Crystal, Space group, System, Functional, Remark, Result, measured
(0 1 0) In2GaAs2Sb surface, Imm2, thickness t = 19.3 Å, DFT-LDA, -, CBM depth below vacuum 4.4 eV, -
(11-20) AlB2-type magnesium diboride surface, -, thickness t = 9.1 Å, DFT-LDA, -, density of states within about 0.2 eV of the Fermi energy 0.267 states/eV per atom, -
CoAgCu, I4mm, "(110) surface, 3.7 Å film", PW91, -, magnetization M 0.6 μ_B/atom, -
alpha-germanium(II) selenide, Pnma, "2D sheet, layer count 1", GGA-PBE, -, E_vac − E_VBM 4.5 eV, "GeSe (orthorhombic (GeS-type, Pnma)): ionisation energy = 5.47 eV (photoemission)"
zinc blende carborundum, -, -, GGA-PBE, doubtful, mixing energy relative to C and Si in the Fd-3m structure -244.6 meV atom⁻¹, -
HfTiSSe3, P3m1, "neutral V_S defect, 24-atom supercell, referenced to the pure elements", PBE+D3(BJ), -, E_f 3.1 eV, -
(0001) Ru3Ga surface, P6_3/mmc, thickness t = 8.6 Å, DFT-LDA, doubtful: it includes the strain energy of another functional's geometry, specific surface energy 2.1 J/m², -
Fe2InSb, P2_1, -, GGA-PBE, -, calculated energy gap 0.0 eV, -